DFT results

ScAg5As (P4/mmm), biaxial ε_∥ = +2%, (001) plane; r2SCAN meta-GGA; unit-cell parameter a: 4.364 Å; lattice constant c: 7.166 Å; mass density: 8.023 g cm⁻³; avg. NN distance r_NN: 2.780 Å; min. Sc–1NN distance: 2.933 Å; longest Sc bond length in the first coordination shell: 3.086 Å
Pd2PSb2Cl (P21); r2SCAN meta-GGA; unit-cell parameter a: 6.325 Å; lattice parameter b: 6.261 Å; lattice constant c: 6.341 Å; mass density: 6.969 g cm⁻³; avg. NN distance r_NN: 2.527 Å; lattice angle β of the conventional cell: 97.28 °
La6CuAuAl6Si4 (P-62m); r2SCAN meta-GGA; unit-cell parameter a: 7.259 Å; lattice constant c: 8.830 Å; mass density: 5.637 g cm⁻³; avg. NN distance r_NN: 2.851 Å
Ru2Ir3Co (Amm2), ε_[100] = +1%, uniaxial; DFT (PBEsol); unit-cell parameter a: 4.301 Å; lattice parameter b: 2.688 Å; lattice constant c: 13.84 Å; mass density: 17.39 g cm⁻³; avg. NN distance r_NN: 2.610 Å; min. Ir–1NN distance: 2.580 Å
Fe2Mo (P63/mmc); DFT (PBEsol) (remark: doubtful); unit-cell parameter a: 4.613 Å; lattice constant c: 7.636 Å; mass density: 9.801 g cm⁻³; avg. NN distance r_NN: 2.413 Å; vs measured: a = 4.745, c = 7.734 Å (powder)
Pb6S2SeTe3 (Pmmm); r2SCAN meta-GGA; unit-cell parameter a: 4.465 Å; lattice parameter b: 6.318 Å; lattice constant c: 13.40 Å; mass density: 7.771 g cm⁻³; avg. NN distance r_NN: 3.140 Å
InGaAl5P7 (R3m); HSE06 hybrid DFT; unit-cell parameter a: 3.912 Å; lattice constant c: 67.17 Å; mass density: 3.001 g cm⁻³; avg. NN distance r_NN: 2.377 Å; min. P–1NN distance: 2.353 Å; longest P bond length in the first coordination shell: 2.547 Å
ordered GeS0.25Te0.75 (R3m); DFT (PBEsol); unit-cell parameter a: 8.177 Å; lattice constant c: 10.35 Å; mass density: 5.863 g cm⁻³; avg. NN distance r_NN: 2.662 Å
ordered Cs2Mg0.5Cd0.5Sn (C2/m), 100% unlike-species pairs, C2/m ordering; r2SCAN meta-GGA; unit-cell parameter a: 9.021 Å; lattice parameter b: 12.12 Å; lattice constant c: 6.910 Å; mass density: 3.982 g cm⁻³; avg. NN distance r_NN: 3.422 Å
Ti5Co3 (P4/mmm), at 12 GPa; r2SCAN meta-GGA; unit-cell parameter a: 2.927 Å; lattice constant c: 12.31 Å; mass density: 6.551 g cm⁻³; avg. NN distance r_NN: 2.532 Å; min. Co–1NN distance: 2.519 Å; longest Co bond length in the first coordination shell: 2.927 Å
Ca3YNP2 (Immm), ε_[001] = +1.5%, uniaxial; r2SCAN meta-GGA; unit-cell parameter a: 4.555 Å; lattice parameter b: 4.583 Å; lattice constant c: 15.09 Å; mass density: 3.006 g cm⁻³; avg. NN distance r_NN: 2.555 Å; min. N–1NN distance: 2.278 Å
FeMoS4Cl (P4/nmm); rVV10; unit-cell parameter a: 7.901 Å; lattice constant c: 5.555 Å; mass density: 3.022 g cm⁻³; avg. NN distance r_NN: 2.204 Å
Pt5S8Se2 (P-3m1), at 1.5 GPa; HSE06+D3; unit-cell parameter a: 3.567 Å; lattice constant c: 24.45 Å; mass density: 8.564 g cm⁻³; avg. NN distance r_NN: 2.392 Å; min. Pt–1NN distance: 2.374 Å; longest Pt bond length in the first coordination shell: 2.464 Å
Sr4Hf3O10 (I4/mmm); r2SCAN meta-GGA; unit-cell parameter a: 4.099 Å; lattice constant c: 29.10 Å; mass density: 7.104 g cm⁻³; avg. NN distance r_NN: 2.192 Å; min. Hf–1NN distance: 2.050 Å; longest Hf bond length in the first coordination shell: 2.078 Å
IrCu4Ag (P3m1); r2SCAN meta-GGA; unit-cell parameter a: 2.651 Å; lattice constant c: 12.92 Å; mass density: 11.70 g cm⁻³; avg. NN distance r_NN: 2.560 Å; min. Ir–1NN distance: 2.632 Å; longest Ir bond length in the first coordination shell: 2.929 Å
Ti5Te4 (I4/m); r2SCAN meta-GGA; unit-cell parameter a: 10.20 Å; lattice constant c: 3.757 Å; mass density: 6.374 g cm⁻³; avg. NN distance r_NN: 2.797 Å; min. Ti–1NN distance: 2.784 Å; longest Ti bond length in the first coordination shell: 2.942 Å; vs measured: a = 10.164, c = 3.772 Å (tetragonal)
C34H44 (P-1); HSE06+D3; unit-cell parameter a: 5.340 Å; lattice parameter b: 8.490 Å; lattice constant c: 14.92 Å; mass density: 1.170 g cm⁻³; avg. NN distance r_NN: 1.128 Å; min. H–1NN distance: 1.080 Å; vs measured: a = 5.392, b = 8.66, c = 15.19 Å (single crystal, 223.2 K, single-crystal X-ray diffraction, on the paper's own axes)
IrAg2CuAl4 (P3m1), biaxial ε_∥ = +1.5%, (0001) plane; r2SCAN meta-GGA; unit-cell parameter a: 4.288 Å; lattice constant c: 8.035 Å; mass density: 7.520 g cm⁻³; avg. NN distance r_NN: 2.554 Å; min. Cu–1NN distance: 2.476 Å; longest Cu bond length in the first coordination shell: 2.919 Å
CoNi (Pmma); DFT (PBEsol); unit-cell parameter a: 3.975 Å; lattice parameter b: 2.435 Å; lattice constant c: 4.289 Å; mass density: 9.409 g cm⁻³; avg. NN distance r_NN: 2.422 Å; min. Co–1NN distance: 2.419 Å
ordered Sr2InZn3Sn1.5Ge2.5 (Fmm2), biaxial ε_∥ = +0.75%, (001) plane; r2SCAN meta-GGA; unit-cell parameter a: 9.233 Å; lattice parameter b: 9.341 Å; lattice constant c: 21.68 Å; mass density: 6.008 g cm⁻³; avg. NN distance r_NN: 2.785 Å; min. Zn–1NN distance: 2.465 Å
ordered Cd0.6Zn0.4Te (R3m); r2SCAN meta-GGA; unit-cell parameter a: 4.502 Å; lattice constant c: 55.58 Å; mass density: 5.647 g cm⁻³; avg. NN distance r_NN: 2.734 Å
W2MoS6 (P-6m2); r2SCAN+D3(BJ); unit-cell parameter a: 3.167 Å; lattice constant c: 19.14 Å; mass density: 6.550 g cm⁻³; avg. NN distance r_NN: 2.403 Å
RuCoNiCu2Al5 (Amm2), ε_[001] = -2.4%, uniaxial; DFT (PBEsol); unit-cell parameter a: 3.019 Å; lattice parameter b: 4.069 Å; lattice constant c: 19.93 Å; mass density: 6.521 g cm⁻³; avg. NN distance r_NN: 2.480 Å; min. Co–1NN distance: 2.424 Å
TaNb2Co2Al7 (Cm), ε_[010] = +0.75%, uniaxial; r2SCAN meta-GGA; unit-cell parameter a: 13.46 Å; lattice parameter b: 5.446 Å; lattice constant c: 4.888 Å; mass density: 6.251 g cm⁻³; avg. NN distance r_NN: 2.633 Å; min. Ta–1NN distance: 2.651 Å
PdPt3Si4 (Pm); r2SCAN meta-GGA; unit-cell parameter a: 5.595 Å; lattice parameter b: 3.588 Å; lattice constant c: 5.977 Å; mass density: 11.13 g cm⁻³; avg. NN distance r_NN: 2.419 Å
SrLaRu2Ge2 (P4mm); r2SCAN meta-GGA; unit-cell parameter a: 4.358 Å; lattice constant c: 7.184 Å; mass density: 6.984 g cm⁻³; avg. NN distance r_NN: 2.706 Å; min. Ru–1NN distance: 2.500 Å; longest Ru bond length in the first coordination shell: 2.513 Å
Cd3In (Pm-3m); r2SCAN meta-GGA; unit-cell parameter a: 4.493 Å; mass density: 8.276 g cm⁻³; avg. NN distance r_NN: 3.177 Å; min. Cd–1NN distance: 3.177 Å; longest Cd bond length in the first coordination shell: 3.177 Å
CrV2CN2 (Fmmm), -1% biaxial strain in the (001) plane; DFT (PBEsol); unit-cell parameter a: 4.024 Å; lattice parameter b: 4.027 Å; lattice constant c: 12.43 Å; mass density: 6.396 g cm⁻³; avg. NN distance r_NN: 1.968 Å; min. V–1NN distance: 1.920 Å
La2Y3LuO9 (P3m1), ε_[0001] = -1.2%, uniaxial; r2SCAN meta-GGA; unit-cell parameter a: 3.753 Å; lattice constant c: 17.56 Å; mass density: 6.696 g cm⁻³; avg. NN distance r_NN: 2.315 Å; min. O–1NN distance: 2.203 Å; longest O bond length in the first coordination shell: 3.158 Å
RuPt2Ni2Ga5 (P4mm); r2SCAN meta-GGA; unit-cell parameter a: 3.044 Å; lattice constant c: 14.48 Å; mass density: 11.85 g cm⁻³; avg. NN distance r_NN: 2.560 Å; min. Ru–1NN distance: 2.570 Å; longest Ru bond length in the first coordination shell: 3.044 Å
ordered Hf0.25Zr0.75S0.25Te1.75 (P3m1), biaxial ε_∥ = -1.6%, (0001) plane; r2SCAN+D3(BJ); unit-cell parameter a: 3.874 Å; lattice constant c: 26.83 Å; mass density: 6.560 g cm⁻³; avg. NN distance r_NN: 2.829 Å; min. Hf–1NN distance: 2.860 Å; longest Hf bond length in the first coordination shell: 2.860 Å
Co4NiAl5 (P4/mmm); r2SCAN meta-GGA; unit-cell parameter a: 2.816 Å; lattice constant c: 14.33 Å; mass density: 6.274 g cm⁻³; avg. NN distance r_NN: 2.449 Å